First-principles data

TiV2O6 in P21/m
functional: r2SCAN
density: 4.61 g/cm³
energy above competing phases: 64 meV/atom
cohesive energy: 6.26 eV/atom

Pb2TiO5 in Ima2
functional: r²SCAN+rVV10
density: 8.33 g/cm³
energy above competing phases: 28 meV/atom
cohesive energy: 5.16 eV/atom

Ca3Mg2As2S2 in C2/m
functional: r2SCAN
net moment: 0.00 μB/atom

ScNi2B in Pnma
functional: r2SCAN
energy of formation: -0.54 eV/atom

Mo3Mn(210) surface in P4/mmm
functional: r2SCAN
surface energy: 2.92 J/m2

Ba3(AsO4)2 in R-3m
functional: r2SCAN
net moment: 0.00 μB/atom

chalcopyrite ZnGeAs2 in I-42d
functional: r2SCAN
volume: 22.5 Å³/atom
experiment: volume 22.40 Å³/atom (diffraction)

SrCa2O3 in P-3m1
functional: r2SCAN
bulk modulus: 108 GPa

Mn2CoAlC in P4/mmm
functional: r2SCAN
shear modulus: 88 GPa
Young's modulus: 218 GPa

Nb2Te5 in C2/m
functional: r²SCAN+rVV10
volume: 28.2 Å³/atom

CrMo2O6 in P21/c
functional: r²SCAN+U
shear modulus: 96 GPa
Young's modulus: 251 GPa

BaRuF5 in P21/c
functional: r2SCAN
density: 5.55 g/cm³
energy above competing phases: 41 meV/atom
cohesive energy: 4.73 eV/atom

AgNiPS4 in Pna21
functional: r²SCAN+rVV10
computed least direct gap: 0.45 eV

Ru2VO4F2 in Pmn21
functional: r²SCAN+U
largest atomic moment: 1.38 μB
magnetisation: 0.00 T
size of the spin polarisation at Fermi level: 0.00 %

ScOsO4 in P2/c
functional: HSE06
computed band gap: 2.40 eV

Ba2BiSbO6 in Fm-3m, (100) surface
functional: r2SCAN
surface energy: 0.90 J/m2

Li24Ni9Ge2O25 in P-31m
functional: r²SCAN+U
density: 3.62 g/cm³
energy above competing phases: 84 meV/atom

Mg3(PO4)2·8H2O(010) surface in C2/c
functional: r²SCAN+rVV10
surface energy: 0.28 J/m2

Ca4P2Te in Pnma
functional: r2SCAN
volume: 28.0 Å³/atom

Sc2ZnAl3(110) surface in Fmmm
functional: r2SCAN
surface energy: 1.40 J/m2

Ge7O23H18 in R3
functional: HSE06+D3
volume: 9.8 Å³/atom

MnPdPt2(001) surface in P4/mmm
functional: r2SCAN
surface energy: 1.94 J/m2

Ti7VRu16Ge8 in Fm-3m
functional: r2SCAN
density: 9.77 g/cm³
energy above competing phases: 0 meV/atom
cohesive energy: 6.01 eV/atom
states at Fermi level: 0.03 per eV per atom

KClO3 in P-6, no spin
functional: r2SCAN
volume: 22.1 Å³/atom
experiment: KClO3 (P21/m): volume 17.05 Å³/atom (diffraction)